Calculated properties

r2SCAN meta-GGA predicts that digallium pentatelluride (space group I4/m, #87) (-1.2% biaxial strain in the (001) plane) has a mean atomic volume of 32 A^3/atom.

Experiment gives unstrained TiO2 (I41/amd) a volume of 12.01 Å³/atom (diffraction). Buckingham (force field) predicts that anatase (titanium(IV) oxide) (-0.8% biaxial strain in the (001) plane) has a mean atomic volume of 11 A^3/atom.

Experimentally, ScSi2 (P6/mmm) has a volume of 14.97 Å³/atom (diffraction). OFR2 predicts that ScSi2 (space group Cmcm) has a mean atomic volume of 17 A^3/atom.

optB88-vdW predicts that Ta2AuZn (space group Cmm2, #35) has a mean atomic volume of 17 A^3/atom.

DFT (PBEsol) gives Ta2PtAl3 (space group P63/mmc, #194) a mean atomic volume of 15 A^3/atom.

DFT (PBEsol) predicts that Cs2Rb2AuIBr2 (space group Cmmm, #65) has a mean atomic volume of 46 A^3/atom.

PET-OMat-S (machine-learned potential) gives beta-trigermanium tetranitride (space group P63/m, #176) a mean atomic volume of 13 A^3/atom.

DFT-LDA predicts that ZrCoBi (space group F-43m) (-2% uniaxial strain along [110]) has a mean atomic volume of 19 A^3/atom.

r2SCAN meta-GGA gives CaZrGa (space group P4/nmm) a mean atomic volume of 26 A^3/atom.

GAM gives CsKAgSb (space group Ama2, #40) a mean atomic volume of 43 A^3/atom.

When TaO (Fm-3m) at ambient pressure is measured, the volume is 10.50 Å³/atom (diffraction). HISS gives tantalum(II) oxide (space group R-3m, #166) (at 4 GPa) a mean atomic volume of 11 A^3/atom.

HSE12s predicts that Mg2ZrIn (space group C2/m, #12) has a mean atomic volume of 21 A^3/atom.

SevenNet-l3i5 (machine-learned potential) predicts that MoCu2Al (space group P2/m) has a mean atomic volume of 14 A^3/atom.

mBEEF predicts that LuSc3O6 (space group R3, #146) has a mean atomic volume of 12 A^3/atom.

TM predicts that ordered CaS0.25Se0.75 (space group P4/mmm, #123) has a mean atomic volume of 25 A^3/atom.

When ScAlO3 (Pnma) is measured, the volume is 9.30 Å³/atom (293 K, diffraction). DFT (PBEsol) predicts that ScAlO3 (space group Pmn21) has a mean atomic volume of 16 A^3/atom.